Mn2B in I4/mcm, No. 140, Fe-on-Mn substitution, 1 in 16 / DFT-PBEsol / unit cell dimension a 5.011 angstrom / c-axis length 4.059 angstrom / mean dopant–neighbour distance over the 15 closest atoms 2.441 angstrom / ΔV_atom/V_atom -0.055 %
CdO in Fm-3m, No. 225 / DFT-PBEsol / unit cell dimension a 4.690 angstrom [measured: a = 4.7 Å]
Mg5Sc3 in I4/mmm, No. 139 / DFT (r2SCAN) / unit cell dimension a 5.058 angstrom / c-axis length 14.32 angstrom
LiRhSe2 in P-3m1 / DFT (r2SCAN) / unit cell dimension a 3.755 angstrom / c-axis length 5.889 angstrom / crystal density 6.185 g/cm3 / avg. NN distance rNN 2.571 angstrom / minimum nearest-neighbour distance 2.516 angstrom
YInGeS4 in P21, No. 4, Br-on-S substitution (site 1 of 4), 1 in 16 / hybrid DFT (HSE06) / unit cell dimension a 6.593 angstrom / b 6.772 angstrom / c-axis length 8.746 angstrom / average distance from the dopant site to its nearest neighbor 2.878 angstrom / ΔV_atom/V_atom 2.911 %
Hf16AgAu15In16 in I-43m, No. 217 / hybrid DFT (HSE06) / unit cell dimension a 12.87 angstrom
rock-salt SnTe in Fm-3m / DFT (r2SCAN) / unit cell dimension a 6.372 angstrom [measured: a = 6.298 Å (cubic)]
Sc3RhCu2 in P-3m1, No. 164 / DFT (r2SCAN) / unit cell dimension a 4.565 angstrom / c-axis length 11.20 angstrom / crystal density 5.997 g/cm3 / avg. NN distance rNN 2.787 angstrom / minimum nearest-neighbour distance 2.780 angstrom
Ta3Sn in Pm-3n, No. 223, Ge-on-Sn substitution, 1 in 8 / DFT (r2SCAN) / unit cell dimension a 5.276 angstrom / mean dopant–neighbour distance over the 12 closest atoms 2.885 angstrom / ΔV_atom/V_atom -0.972 %
SrAu3Si2 in P-1, Al substituting for Si (6-fold site), 1 in 8 / DFT (r2SCAN) / unit cell dimension a 4.347 angstrom / b 7.654 angstrom / c-axis length 8.250 angstrom / mean dopant–neighbour distance over the 6 closest atoms 2.656 angstrom / ΔV_atom/V_atom 0.553 %
HgZn2Se3 in Cc, No. 9, Au-on-Hg substitution, 1 in 6 / DFT (r2SCAN) / unit cell dimension a 7.098 angstrom / b 12.38 angstrom / c-axis length 7.090 angstrom / mean dopant–neighbour distance over the 4 closest atoms 2.587 angstrom / ΔV_atom/V_atom -0.852 %
Nb5Te4 in I4/m, No. 87, Al-on-Nb substitution (7-fold site), 6.67% Al / DFT (r2SCAN) (remark: doubtful: the cells may differ in a second way, such as a distortion that only some of them made, so their differences needn't come from the stated change) / unit cell dimension a 10.19 angstrom / c-axis length 4.116 angstrom / mean dopant–neighbour distance over the 7 closest atoms 2.859 angstrom / ΔV_atom/V_atom 6.590 %
TaNb2CN2 in P-6m2 / DFT (r2SCAN) / unit cell dimension a 3.008 angstrom / c-axis length 16.55 angstrom
Nb3Rh in Pm-3n, No. 223, Cd-on-Rh substitution, 12.5% Cd / DFT (r2SCAN) / unit cell dimension a 5.162 angstrom / mean dopant–neighbour distance over the 12 closest atoms 2.934 angstrom / ΔV_atom/V_atom 0.915 %
MoN in P63/mmc, No. 194, Zn-on-Mo substitution (site 1 of 2), 6.25% Zn / DFT (r2SCAN) / unit cell dimension a 2.847 angstrom / c-axis length 11.40 angstrom / mean dopant–neighbour distance over the 6 closest atoms 2.251 angstrom / ΔV_atom/V_atom 0.103 %
Heusler TiPd2In / DFT (r2SCAN) / unit cell dimension a 6.401 angstrom [measured: a = 6.365 Å]
ordered Mg0.25Zn0.75O in Pmc21, No. 26, N-on-O substitution (site 1 of 4), 12.5% N / DFT (r2SCAN) / unit cell dimension a 3.226 angstrom / b 11.37 angstrom / c-axis length 5.201 angstrom / mean dopant–neighbour distance over the 4 closest atoms 2.000 angstrom / ΔV_atom/V_atom 0.927 %
Ba2CaReO6 in I4/m, No. 87, Tc-on-Re substitution, 1 in 4 / DFT-PBEsol / unit cell dimension a 5.867 angstrom / c-axis length 8.336 angstrom / mean dopant–neighbour distance over the 6 closest atoms 1.937 angstrom / ΔV_atom/V_atom -0.121 %
ordered Ba0.5Sr0.5, (10-10)-cut slab, about 11 Å thick / DFT-PBEsol / unit cell dimension a 4.252 angstrom / b 14.03 angstrom / avg. NN distance rNN 4.164 angstrom / thickness between the outermost atoms 8.563 angstrom
Ta2TiC3 in P-3m1, No. 164, N-on-C substitution (site 4 of 4), 1 in 24 / DFT (r2SCAN) / unit cell dimension a 3.129 angstrom / c-axis length 15.28 angstrom / mean dopant–neighbour distance over the 6 closest atoms 2.278 angstrom / ΔV_atom/V_atom -0.116 %
Cu2HgSnTe4 in I-42m, No. 121, Mg-on-Hg substitution, 1 in 4 / DFT (r2SCAN) / unit cell dimension a 6.257 angstrom / c-axis length 12.35 angstrom / mean dopant–neighbour distance over the 4 closest atoms 2.809 angstrom / ΔV_atom/V_atom -0.227 %
Hf2AlGe4 in P-4m2, No. 115, Mo-on-Hf substitution, 1 in 8 / DFT (r2SCAN) / unit cell dimension a 3.724 angstrom / c-axis length 9.241 angstrom / mean dopant–neighbour distance over the 10 closest atoms 2.794 angstrom / ΔV_atom/V_atom -1.717 %
InSb-IV in Cmcm, No. 63 / DFT-PBEsol / unit cell dimension a 5.990 angstrom / b 6.269 angstrom / c-axis length 17.24 angstrom
IrPTe in Pbca / DFT (r2SCAN) / unit cell dimension a 6.069 angstrom / b 6.089 angstrom / c-axis length 12.30 angstrom
Hf3Zr3CoSb2 in P-62m, No. 189 / DFT (r2SCAN) / unit cell dimension a 7.749 angstrom / c-axis length 3.608 angstrom
SrPdP in P213, No. 198, Ag-on-Pd substitution, 1 in 8 / DFT (r2SCAN) / unit cell dimension a 6.453 angstrom / mean dopant–neighbour distance over the 3 closest atoms 2.456 angstrom / ΔV_atom/V_atom 1.296 %
Cu2SnBi in P-3m1, No. 164 / DFT (r2SCAN) / unit cell dimension a 4.252 angstrom / c-axis length 10.22 angstrom / crystal density 9.432 g/cm3 / avg. NN distance rNN 2.637 angstrom / minimum nearest-neighbour distance 2.476 angstrom
O1-NiO2, Cu-on-Ni substitution, 1 in 9 / r2SCAN+D3(BJ) / unit cell dimension a 2.785 angstrom / mean dopant–neighbour distance over the 6 closest atoms 1.911 angstrom / ΔV_atom/V_atom -0.549 %
TaCoGe in F-43m, No. 216 / DFT (r2SCAN) / unit cell dimension a 5.663 angstrom
Cd2Sn2As3Sb in C2, No. 5 / DFT (r2SCAN) / unit cell dimension a 13.68 angstrom / b 6.246 angstrom / c-axis length 6.280 angstrom
Zn2TiO4 in P4322, No. 95, P-on-O substitution (next to 1 Ti and 3 Zn), 1 in 16 / hybrid DFT (HSE06) / unit cell dimension a 6.133 angstrom / c-axis length 8.452 angstrom / mean dopant–neighbour distance over the 4 closest atoms 2.341 angstrom / ΔV_atom/V_atom 4.910 %
Cr2Al3 in P4132, No. 213 / DFT (r2SCAN) / unit cell dimension a 6.464 angstrom / crystal density 4.548 g/cm3 / avg. NN distance rNN 2.557 angstrom / minimum nearest-neighbour distance 2.401 angstrom